Calculated properties

compound	space group	system	expt.	functional	remark	result
SnSi3O8	Cmmm	+2.4% uniaxial strain along [100]	-	revPBE+D3(BJ)	-	computed smallest direct gap 3.363 eV
SnSi5	No. 156	sheared by +1.2% between the [0001] and [11-20] axes	-	r2SCAN	-	energy relative to the unstrained cell 0.514 meV/atom; shear stress 0.612 GPa
PtSnS3Se	No. 156	under biaxial strain of -2.4% in the (0001) plane	-	HSE06	-	computed smallest direct gap 2.096 eV
Mn4ScLuO8	No. 12	-	-	PBEsol	not the ground state	density 5.668 g/cm³; mean distance to the nearest neighbour 1.985 Å; lattice constant a 16.45 Å; lattice constant b 3.434 Å; lattice constant c 5.930 Å; β of the conventional cell 96.97 °
t-zirconia	-	under biaxial strain of +3% in the (001) plane	unstrained ZrO2 (P42/nmc): volume = 11.16 Å³/atom (diffraction)	MACE-MPA-0 (machine-learned potential)	-	volume 12 Å³/atom
ordered GaTe0.5Se0.5	No. 156	under biaxial strain of +0.8% in the (0001) plane	GaTe0.5Se0.5 (alloy, monoclinic, C2/m): band gap = 1.8 eV (nanostructure, photoluminescence)	HSE06@PBE	-	computed smallest direct gap 0.788 eV
Al3YN4	No. 8	lattice parameters set to InAl3N4 values	-	B3LYP	-	computed smallest direct gap 5.268 eV
InS (indium monosulfide)	No. 225	-	-	r2SCAN	-	bulk modulus 66 GPa
In4ZnCdO8	No. 216	-	-	PBEsol	-	formation energy -1.6 eV/atom
CuPtCo	No. 156	-	-	MACE-MPA-0 (machine-learned potential)	-	volume 13 Å³/atom
ordered Si3.5Ge1.5C2	No. 160	under biaxial strain of -0.75% in the (0001) plane	-	PBE	-	volume 14 Å³/atom
ordered AlSe0.75S0.25	-	sheet	-	PBE	doubtful	electron effective mass 0.50 m_e
SnIn2Au9	No. 164	-	-	SCAN	doubtful: it includes the strain energy of another functional's geometry	formation energy -0.1 eV/atom
NiW	No. 123	under biaxial strain of -0.8% in the (001) plane	-	r2SCAN	-	volume 13 Å³/atom
rutile (titanium dioxide)	-	under uniaxial strain of +3% in the [001] direction	unstrained TiO2 (P42/mnm): volume = 10.41 Å³/atom (diffraction)	GFN1-xTB (tight binding)	-	volume 9 Å³/atom
Ga3InTe2Se2	No. 156	under biaxial strain of -1.6% in the (0001) plane	-	HSE06@PBE	-	computed band gap 1.1 eV
ordered Si0.5Ge0.5O2	No. 1	at a pressure of 2 GPa	-	SCAN	doubtful	hole mass (harmonic mean over directions) 3.230 m_e
HfZrO4	Cmmm	-	-	PBE	-	lattice constant a 6.896 Å; lattice constant b 6.911 Å; lattice constant c 3.245 Å; density 7.166 g/cm³; mean distance to the nearest neighbour 2.100 Å; shortest distance from Zr to its first shell of neighbours 2.112 Å
NbBiLi2O6	No. 148	-	-	PBE	-	formation energy -1.8 eV/atom
wurtzite InN	P63mc	-1.5% uniaxial strain along [0001]	InN (F-43m): highest zone-centre phonon = 457 cm⁻¹ (film, Raman scattering)	AM05	without LO-TO splitting	highest zone-center phonon 563 cm-1
Pb2Ru3La	No. 191	at a pressure of 1.5 GPa	-	PBEsol	-	change in volume -1.072 %
K2PtSeS	Pmmm	-	-	GW (G0W0@PBE)	-	computed smallest direct gap 3.079 eV
WC-type tantalum nitride	-	under biaxial strain of -3% in the (0001) plane	unstrained TaN (P-6m2): volume = 10.78 Å³/atom (diffraction)	PBEsol	-	volume 10 Å³/atom
Ti3CoSi8	Pm-3m	-	-	SevenNet-l3i5 (machine-learned potential)	-	elastic constant C11 66.00 GPa; elastic constant C12 96.98 GPa; elastic constant C44 5.67 GPa
MgCdZn2O4	P3m1	+1.5% biaxial strain in the (11-20) plane	-	PBE	-	lattice constant a 3.377 Å; lattice constant c 11.15 Å; density 5.072 g/cm³; mean distance to the nearest neighbour 2.025 Å; shortest distance from O to its first shell of neighbours 1.989 Å; longest distance from O to its first shell of neighbours 2.257 Å
Sn2Cu3Ag3	No. 6	+1.5% strain along [010], no Poisson relaxation	-	LDA	-	density of states within about 0.2 eV of the Fermi level 0.257 states/eV per atom; energy relative to the unstrained cell 1.793 meV/atom; uniaxial stress, positive in tension 2.614 GPa
ZrGeSi	No. 22	-	-	PBE	-	density of states within about 0.2 eV of the Fermi level 0.334 states/eV per atom
NiIrGeSi	No. 6	under biaxial strain of -0.75% in the (001) plane	-	rev-vdW-DF2	-	density of states within about 0.2 eV of the Fermi level 0.356 states/eV per atom; energy relative to the unstrained cell 1.396 meV/atom; mean in-plane stress, positive in tension -2.071 GPa
E-phase NiTiSi	-	(010) biaxial strain, ε_∥ = -1.5%, ε_⊥ = 0	-	SevenNet-l3i5 (machine-learned potential)	-	energy relative to the unstrained cell 7.047 meV/atom; mean in-plane stress, positive in tension -5.891 GPa
Zn4CdYSm2	No. 166	-3% strain along [0001], no Poisson relaxation	-	PBE	-	computed band gap 0.0 eV
ordered Ge0.9Si0.1	No. 160	-	-	PBE0	doubtful: the k-mesh, or the interpolation on it, may be too coarse	computed band gap 1.3 eV
BiFePb2O6	No. 123	-	-	PBE	doubtful	density of states within about 0.2 eV of the Fermi level 0.181 states/eV per atom; spin polarisation near the Fermi level -9.11 %